Calculated properties

PBE predicts that ordered In0.5Al0.5Sb (space group #160) (-2% uniaxial strain along [0001]) has a strain energy of 3.128 meV per atom and a longitudinal stress in uniaxial tension (+) or compression (−) of -1.491 GPa. MACE-MPA-0 (machine-learned potential) predicts that TiZrCu (space group #107) has a V/N of 17.4 Å³/atom. PBE predicts that LiCo2GaO4 (space group #12) (at 4 GPa) has a V/N of 9.6 Å³/atom. r2SCAN+rVV10 predicts that ZrTi2VO8 (space group #8) has a maximum spin magnetic moment on a single atom of 0.982 μB. PBE gives Ti6GaBSb (space group #174) a density of states N(E) averaged over approximately E_F ± 0.2 eV of 0.675 states/eV per atom. Experiment gives Ta (Im-3m) a shear modulus of 69.2 GPa (bcc, polycrystal, 298 K), a Young's modulus of 185.7 GPa (bcc, polycrystal, 298 K), a C11 of 260.23 GPa (cubic, single crystal, 298 K), a C12 of 156 GPa (bcc) and a C44 of 82.49 GPa (bcc, single crystal, 300 K, adiabatic). PET-OMat-S (machine-learned potential) gives alpha-elemental tantalum a G_Hill of 34.41 GPa, a modulus of elasticity (Hill average) of 97.26 GPa, a C11 of 226.2 GPa, a C12 of 167.9 GPa and a C44 of 38.41 GPa. r²SCAN predicts that SrPbTi2O6 (space group #123) (+1.5% biaxial strain in the (001) plane) (remark: doubtful) has a reciprocal of the direction-averaged inverse hole effective mass of 1.619 m₀. r²SCAN gives MgReN2 (space group #194) a density of states N(E) averaged over approximately E_F ± 0.2 eV of 0.725 states/eV per atom. GFN1-xTB (tight binding) gives a sheet of Mo2SSe3 (+1% uniaxial strain in its plane, at right angles to a shortest lattice vector) a strain energy of 0.741 meV per atom and a uniaxial membrane stress (negative in compression) of 0.727 N/m. PBE gives Mo3Fe3Al2C2 (space group #115) (at 8 GPa) a V/N of 12.2 Å³/atom. r²SCAN gives BaSrHf2O6 (space group #44) (at 5 GPa) a frequency of the lowest Γ-point optical mode (negative values denote imaginary frequencies) of 21.19 cm^-1, an orientationally averaged electronic relative permittivity ε_r,∞ of 4.227 and a directionally averaged long-wavelength refractive index of 2.056. PET-MAD-S 1.6 (machine-learned potential) gives MgHgZn3S5 (space group #160) a bulk modulus of 66 GPa. PBEsol predicts that orthorhombic dibarium silicate (+1.5% biaxial strain in the (010) plane, other dimensions held) has a theoretical direct gap E_g,dir of 4.722 eV. PET-OMat-S (machine-learned potential) gives Mg3Cd3Zn2S8 (space group #12) a V/N of 18.7 Å³/atom. PBE predicts that Mg2Cd3HgTe6 (space group Cm) (+2% biaxial strain in the (100) plane) has a reciprocal of the direction-averaged inverse hole effective mass of 0.202 m₀, a strain energy of 3.012 meV per atom and an average in-plane stress (σ_xx + σ_yy)/2 (tensile > 0) of 0.696 GPa. PBEsol gives Ti2N2O (space group #36) (on the lattice of Ge2N2O) a reciprocal of the direction-averaged inverse hole effective mass of 2.568 m₀. Experiment gives BAs (zinc blende, F-43m) a smallest direct gap of 4.12 eV (300 K, spectroscopic ellipsometry). GW (G0W0@PBE) predicts that wurtzite boron monoarsenide (space group #186) has a theoretical direct gap E_g,dir of 2.741 eV. When unstrained LiNbO3 (R3c) is measured, the volume is 10.63 Å³/atom (293 K, diffraction). PET-MAD-S 1.6 (machine-learned potential) gives ferroelectric lithium metaniobate (space group #161) (-1.5% biaxial strain in the (0001) plane) a V/N of 10.3 Å³/atom. LDA gives RhIr3O8 (space group #65) a ΔE_f of -1.22 eV/atom. LDA predicts that ordered Sn0.125Ge0.125Si0.75 (space group #8) (Cm order with 67% unlike pairs) has a configurational energy (P-42m ordering taken as zero) of -4.987 meV per atom. PBE predicts that barium iron tantalate (Ba2FeTaO6) (space group #123) (spins ferromagnetic) has a V/N of 13.9 Å³/atom. Experiment gives unstrained GeS2 (I-42d) a volume of 22.88 Å³/atom (diffraction). PET-OMAD-S (machine-learned potential) predicts that tetragonal germanium disulphide (space group #122) (-0.5% biaxial strain in the (110) plane) has a V/N of 23.3 Å³/atom. LDA gives GeSSe (space group #156) a G_Hill of 20.76 GPa, a modulus of elasticity (Hill average) of 53.77 GPa, a C11 of 128.4 GPa, a C12 of 62.10 GPa, a C13 of 19.06 GPa and a C33 of 35.73 GPa. PBEsol gives SrInCrO4 (space group #107) (remark: not the ground state) a net spin moment of 0.41 μB per atom. PBEsol gives TiNbGe2Si2 (space group #5) (+1% uniaxial strain along [100]) a V/N of 15.0 Å³/atom. PBEsol predicts that Zn4S2TeSe (space group P-4m2) (remark: doubtful) has a reciprocal of the direction-averaged inverse hole effective mass of 0.308 m₀. MACE-MPA-0+D3(BJ) (machine-learned potential) predicts that B2NP (space group P-6m2) has a bulk modulus of 132 GPa. LDA gives Cd2Sn2SSe3 (space group #160) (-1% biaxial strain in the (10-10) plane) a strain energy of 1.379 meV per atom and an average in-plane stress (σ_xx + σ_yy)/2 (tensile > 0) of -0.911 GPa. In experiments on Ga0.75Al0.25As (alloy, F-43m), the band gap is 1.81 eV (film, 300 K, direct, reflectivity). r²SCAN predicts that ordered Ga0.75Al0.25As (space group #156) has a theoretical bandgap of 1.08 eV. PBE+D3(BJ) gives Bi3SbTe6 (space group C2/m) a ΔE_f of -0.21 eV/atom. PBE gives Ga2TiO5 (space group C2/c) (+0.8% uniaxial strain along [010]) a V/N of 10.6 Å³/atom. PET-MAD-S 1.6+D3(BJ) (machine-learned potential) predicts that ordered In0.5Ga0.5Se (space group #160) (+2% biaxial strain in the (0001) plane) has a frequency of the lowest Γ-point optical mode (negative values denote imaginary frequencies) of 45.56 cm^-1.